wurtzite AlN with Sc on 8.33% of the cation sites, (0001) film at +1% biaxial strain, one quasi-random Al44Sc4N48 cell
functional: LDA
remark: the same calculation in r2SCAN+rVV10 missed its lab check
in-plane optical dielectric constant (perpendicular to c): 4.70
high-frequency relative permittivity ε∞ along c: 4.93

Si(110), with one F on each top Si atom, etch step (*Si)SiF3 + F(g) → *Si• + SiF4(g) (F• breaking the last Si-Si back bond; once the site has reacted with 2 F2), 1.25 nm² cell
functional: rev-vdW-DF2//r2SCAN+rVV10
remark: r2SCAN+rVV10 missed its lab check on barriers; no saddle was found; semilocal DFT tends to lower or remove radicals' barriers
overall activation energy with desorption included, taken as the largest climb from any state to a later one: 0.20 eV

amorphous InGaZnO4, Zn atom (bonded to 5 O; 3.44 Å from the defect) at an O vacancy (charge 0; the missing O was bonded to 2 In and 1 Zn; nearest metals In at 1.8 Å, In at 1.8 Å, Zn at 2.9 Å, Zn at 3.4 Å and Ga at 3.6 Å)
functional: HSE06 on r2SCAN geometries
remark: such values missed their lab check; a learned potential made the glass
⁶⁷Zn quadrupolar coupling constant C_Q: 34.8 MHz

fluorinated (-111) surface of monoclinic HfO2 with 18.3 F atoms per nm², Cl atom (bonded to Mo; one of 2 alike) of intact adsorbed MoO2Cl2, coverage 0.76 per nm²
functional: HSE06 ΔSCF on r2SCAN+rVV10 geometries
remark: its lab check passed, but had no case like this; the surface is metastable, as it has a lower form; a bond of the surface opens
binding energy Eb of the chlorine 2p3/2 level with respect to the vacuum level of the surface without adsorbates (calibrated to one measured line): 206.20 eV

aqueous [Cu(SO3)(H2O)]⁻ ion, linear, singlet, ligand bound by 1 S; ligand, in any protonation state: sulfite
functional: B3LYP-D4/C-PCM with no outer waters
highest harmonic vibrational frequency: 3799 1/cm

wurtzite AlN containing 25 at.% lutetium relative to total cations, stress-free, one quasi-random Al36Lu12N48 cell
functional: PBEsol
remark: the same calculation in r2SCAN+rVV10 missed its lab check
in-plane optical dielectric constant (perpendicular to c): 5.27
high-frequency relative permittivity ε∞ along c: 5.48

one Mo adatom on the W(110) surface biaxially compressed by 1.5%
functional: transition-state theory on PBEsol with r2SCAN+rVV10's prefactor
remark: not checked against measurements
site-to-site jump frequency per path along the easiest direction at 25 °C: 0.063 s⁻¹
site-to-site jump frequency per path along the easiest direction at 100 °C: 32 s⁻¹
site-to-site jump frequency per path along the easiest direction at 250 °C: 40000 s⁻¹
site-to-site jump frequency per path along the easiest direction at 400 °C: 2.1e+06 s⁻¹

h-BN (P63/mmc), C on B's site next to interstitial H, at the measured lattice, charge 0, C3v symmetry
functional: RPBE
H-C bond distance at the defect site: 1.093 angstrom

HF on the SrO-terminated, hydroxylated tetragonal SrTiO3(001) surface (3.3 nm⁻² OH bridging two Sr atoms, 3.3 nm⁻² lattice OH), coverage 0.83 per nm², reacted: split into F (on Sr) and H (on O), 1 F-H bond opened
functional: r2SCAN+rVV10
remark: the real surface's reconstruction is left out; the surface is metastable, as it has a lower form
shortest F(adsorbate)-Sr(surface) bond length: 2.36 angstrom
shortest H(adsorbate)-O(surface) bond length: 0.98 angstrom
smallest H-acceptor separation among surface-donated O-H···F hydrogen bonds: 1.63 angstrom

gas-phase reaction S(OiPr)2 → S(OH)(OiPr) + propene
functional: r2SCAN-D4//PBE0-D3(BJ)
remark: not checked against measurements
single-step barrier height in enthalpy at 298 K: 181.4 kJ/mol

the reaction NbH3Cp2(g) + 8 SiH3Cl(g) → NbSi2(s) + 2 cyclo[CH(SiH3)CHCHCHCH](g) + 4 SiCl2(g) + 21/2 H2(g)
functional: CCSD(T) with measured sublimation enthalpies and rev-vdW-DF2's formation energy of the solid
ΔHr at 298 K: 4.80 eV

α-cristobalite SiO2(101) with 4.9 single silanols per nm², band of the bend of OH bonded to Si (mixed with the rock of CH3 bonded to N; the higher in wavenumber of 2 such; one mode per cell) at the reacting site before the step O-Hf(C5H5)(NMe2)2* → O-HfH(C5H5)(NMe2)* + MeN=CH2 (earlier: HfCp(NMe2)3 binds at O-H and loses NMe2 as HNMe2), 1.6 nm² cell
functional: r2SCAN+rVV10
remark: not checked against measurements
absolute IR intensity A per cell (E-field perpendicular to the surface): 50 km/mol

the reaction SiH2I* → SiHI* + H* on Si-terminated TaSi2(10-12)
functional: harmonic transition-state theory on RPBE//rev-vdW-DF2
log10 of the rate constant of the forward reaction in s⁻¹ at 200 °C: 11.1
log10 of the rate constant of the forward reaction in s⁻¹ at 300 °C: 11.5
log10 of the rate constant of the forward reaction in s⁻¹ at 400 °C: 11.8
log10(k_rev/s⁻¹) at 300 °C, per site at unit coverages: 8.6

(2×2)-O_hcp/Ru(0001) at θ_O = 0.25, N atom (bonded to N and C, and to Ru of the surface) of intact adsorbed benzotriazole, coverage 0.99 per nm²
functional: PBEsol ΔSCF on r2SCAN+rVV10 geometries
remark: not checked against measurements
core-level N 1s binding-energy shift (relative to N bonded to N and C in gaseous benzotriazole, after adding the adsorbate-free surface's work function): -0.70 eV

a-In–Ga–Zn–O with cation ratio In:Ga:Zn = 1:3:6, O vacancy (charge +1; the missing O was bonded to 1 In, 1 Ga and 2 Zn; nearest metals Zn at 1.8 Å, Zn at 1.9 Å, Ga at 2.3 Å, In at 2.5 Å and Zn at 2.8 Å)
functional: HSE06 on r2SCAN geometries
remark: not checked against measurements; a learned potential made the glass; this form is never the stable one in HSE06
In, Ga and H hyperfine-induced ESR width (SD of the full spectrum about its centre): 3.6 mT
square root of the second central moment of the full EPR spectrum due to In, Ga and H hyperfine interactions without the nucleus contributing most: 2.5 mT
spin PR (fraction of the ~150-atom supercell): 0.057

non-crystalline In-Ga oxide of metal composition In:Ga = 2:1, In atom (bonded to 5 O at 1.99 to 2.23 Å), defect-free, quenched sample 1
functional: HSE06 on r2SCAN geometries
remark: such values missed their lab check, which had only other elements; a learned potential made the glass; the sign means little, as η is near 1
¹¹⁵In C_Q: 222 MHz

AlB2-type B2Sc, r2SCAN structure
functional: PBEsol + Boltzmann transport with a constant mean free path
remark: not checked against measurements
transverse orbital magnetoresistance Δρ/ρ at Bλ = 100 T nm (averaged over three axes): 0.32 %
transverse orbital magnetoresistance Δρ/ρ at Bλ = 1000 T nm (averaged over three axes): 17 %
ordinary (orbital) longitudinal magnetoresistance averaged over three axes at a field–mean-free-path product of 100 T nm: 0.15 %
ordinary (orbital) longitudinal magnetoresistance averaged over three axes at a field–mean-free-path product of 1000 T nm: 8.2 %

reaction Mo((CH3)3CN)2Cl2(g) + 1/3 O3(g) → Mo(s) + 2 CH3C(CH3)NH(g) + 1/2 C2H4(g) + CO(g) + 2 HCl(g)
functional: RPBE//rev-vdW-DF2
remark: this method missed its lab check, putting depositions too far uphill
E_elec(products) − E_elec(reactants): 1.20 eV
reaction free energy at 200 °C with each gas at 1 bar: -2.29 eV
reaction free energy at 300 °C with each gas at 1 bar: -2.94 eV
reaction free energy at 400 °C with each gas at 1 bar: -3.58 eV

ionizing electron–Ru(CO)(N2) collision in the gas phase that yields the Ru(CO) cation, a neutral N2 fragment and 2 free electrons
functional: B2GP-PLYP-D3(BJ)//ωB97X-D3(BJ)
remark: not checked against measurements
thermochemical threshold Eth(0 K): 8.60 eV

bare Cu2O(111), ordered monolayer of the alcohol C10H5F17O (R-OH → RO* + H*, R = 1H,1H,2H,2H-perfluorodecyl, H* on a surface anion), 3.23 molecules per nm², 1 per cell
functional: BEEF-vdW on rev-vdW-DF2 geometries
remark: this kind of calculation missed its lab check; such changes were mostly too negative; a non-stoichiometric surface may be more stable; protons moved, so the layer isn't quite the equation's product; includes a rearrangement of the surface
Φ_coated − Φ_uncoated (step in E_vac at zero band bending): -0.47 eV

wurtzite Al0.67Sc0.33N in which Ti replaces 8.33% of the cations and C replaces 8.33% of the anions, stress-free, one quasi-random Al28Sc16Ti4C4N44 cell, single domain
functional: r2SCAN+rVV10
remark: this method missed its lab check
piezoelectric charge constant d33: 32.0 pm/V
piezoelectric charge constant d31: -11.1 pm/V
piezoelectric charge constant d15: -1.7 pm/V
thin-film piezoelectric coefficient d33,f along c, substrate-clamped: 15.73 pm/V

polar orthorhombic (Pca21) ZrO2 with Ca on 3.12% of the cation sites and Mo on 3.12% of the cation sites, stress-free, one quasi-random Zr30CaMoO64 cell, single domain, axis 1 the long one and 3 along the polarization as counted from fluorite
functional: LDA
remark: not checked against measurements
C11: 377 GPa
C22: 378 GPa
C33: 357 GPa
C23: 128 GPa
C13: 120 GPa
C12: 154 GPa

amorphous In-Ga-Zn oxide (In:Ga:Zn = 2:1:1), Ga atom (with a share of the trapped electrons; neighbours O at 1.88, 1.92 and 1.99 Å; nearest metal Zn at 2.55 Å; 1.58 Å from the defect) at an O vacancy holding one H (charge -1; as H on metal; the missing O was bonded to 1 Ga and 2 Zn; nearest metals Zn at 1.6 Å, Ga at 1.6 Å, Zn at 2.2 Å, Zn at 2.6 Å and In at 3.3 Å)
functional: LAK ΔSCF on r2SCAN geometries
remark: not checked against measurements; a learned potential made the glass; the structure isn't a minimum in HSE06; it may ionize in a larger cell; metals trap two of the electrons, and in HSE06 such forms are almost never as stable as charge +1; without the cell's charged background, about 0.2 eV higher per unit of positive charge
Ga 2p core-level shift (CLS) from the mean Ga binding energy in the pristine film: -0.76 eV

interstitial N at the metastable form of the coincidence interface of Al3Sc(111) with N-terminated wurtzite AlN(000-1), most stable site, one solute atom per 1.16 nm², matched at 4:13 surface cells, rotated by 13.9°, AlN strained by 3.2% and 3.2%
functional: r²SCAN
remark: an idealized interface, with no sites tried inside the AlN; the clean interface may be only metastable
d_min(N-Al) at the N solute: 1.93 angstrom
d_min(N-Sc) at the N solute: 2.02 angstrom
Bader charge on the N solute atom: -2.00 e
atomic volume of the N solute (Voronoi): 12.6 Å^3

amorphous Ga2O3 (a-Ga2O3), Ga atom (neighbours O at 1.87, 1.93, 1.94, 1.95 and 1.96 Å; nearest metal Ga at 2.87 Å; 2.9 Å from the defect) at interstitial H (charge 0; as unbonded H; nearest metals Ga at 2.6 Å, Ga at 2.9 Å, Ga at 2.9 Å, Ga at 2.9 Å and Ga at 3.0 Å)
functional: HSE06 on r2SCAN geometries
remark: a learned potential made the glass; the structure isn't a minimum in HSE06; this method's Ga and In couplings were 30 to 70% too small in two measured radicals; the isotropic part lacks core polarization; this form is never the stable one in HSE06
⁶⁹Ga isotropic hyperfine coupling constant: -11.7 MHz
principal value of A(⁶⁹Ga) with the smallest magnitude: -11.2 MHz
⁶⁹Ga HFC tensor principal value of intermediate magnitude: -11.9 MHz
⁶⁹Ga hyperfine principal value (largest in magnitude): -12.1 MHz

dissociation of InCl2I into InCl2 and I in the gas phase
functional: r2SCAN-D4//ωB97X-D3(BJ)
remark: not checked against measurements
BDE at 0 K: 2.56 eV

sinoite (N2OSi2), P replacing Si (P_Si), charge -1, atom: N with 2 Si at 1.73 to 1.74 Å and 1 P at 1.76 Å, 1.7 Å from the defect
functional: PBEsol ΔSCF on r2SCAN geometries
remark: such values missed their lab check
N 1s core-level binding energy shift from the defect-free crystal: -0.77 eV

orthorhombic AuNaSn (#62), axes b < a < c
functional: r²SCAN
length of lattice vector a: 7.513 angstrom
b lattice parameter: 4.601 angstrom
c lattice constant: 8.098 angstrom
measured: a = 7.476, b = 4.53, c = 8.088 Å (diffraction, on the paper's own axes)

CuAu-ordered GaAlAs2 (P-4m2), Fe on Ga's site, an ordered alloy
functional: HSE06
remark: this method missed its lab check
upper limit of the stable charge-state range: 0.00 e
lowest stable charge state q: -1 e

gas-phase reaction B(NEtMe)3 → BH(NEtMe)2 + MeN=CHMe
functional: transition-state theory on ωB97M(2)//PBE0-D3(BJ)
remark: not checked against measurements
log10 k∞ (s⁻¹) at 200 °C: -18.1
log10 k∞ (s⁻¹) at 300 °C: -12.5
log10 k∞ (s⁻¹) at 400 °C: -8.5

a-TiO2 (4.1 OH/nm²), reaction EtOH → OEt* + H* (by O-H scission; EtOH = ethanol), 1.46 nm² cell
functional: HSE06-D3(BJ)//r2SCAN+rVV10
remark: not checked against measurements; one patch of a glass that a learned potential made
reaction energy to the adsorbed products, relative to the separated reactants: -0.59 eV

SiGe (F-43m) at a substitutional Al doping level of 7.3×10²⁰ cm⁻³ (Si-site dopant fraction x = 3.12%), ordered alloy, periodic array of neutral dopants, at the undoped r2SCAN lattice, no spin-orbit coupling
functional: TASK on r2SCAN geometries
remark: the same calculation in HSE06 missed its lab check
calculated doping-induced band gap change between the host-like band edges: -0.049 eV